Simulation summary

Mg2SnSe4 [I-42m] by PET-MAD-S 1.6+D3(BJ) (machine-learned potential) => elastic stiffness coefficient c44 24.85 GPa, ν_VRH 0.292, isotropic aggregate VP 3.474 km s⁻¹, polycrystalline transverse sound velocity 1.884 km s⁻¹, elastic-constant Debye temperature TD 206.2 K
ZrNiGe [No. 62], +3% uniaxial strain along [100], other dimensions held by PBEsol+DMFT => largest long-lived d-shell local moment in the paramagnetic state 0.052 Bohr magnetons, max. d-shell μ_inst 1.016 Bohr magnetons, effective mass enhancement 1.175
Mg₅SSe₄ [No. 71] by r²SCAN => hole effective mass (harmonic mean over directions) 0.599 m_e, G_VRH 48.72 GPa, VRH Young's modulus 118.5 GPa, ν_VRH 0.216, isotropic aggregate VP 5.844 km s⁻¹
InGaN₂ [No. 65] by r²SCAN => average DOS within approximately ±0.2 eV of the Fermi level 0.505 states/eV per atom
C₆H₁₈BGaO [No. 14], at 1 GPa by HSE06+D3 => conduction-band effective mass 0.89 m_e
BaSrCl4 [P4/mmm], +0.8% biaxial strain in the (110) plane by PET-OMat-S (machine-learned potential) => average volume per atom 31.9 Å^3/atom
cobalt metaphosphate [No. 162] by LAK (remark: not the ground state) => magnetization M 0.33 μB/atom
B2 NiHf [Pm-3m] by mBEEF => E_f -0.44 eV/atom [experiment: NiHf (Cmcm): formation enthalpy -96.6 kJ/mol (298 K, direct synthesis calorimetry)]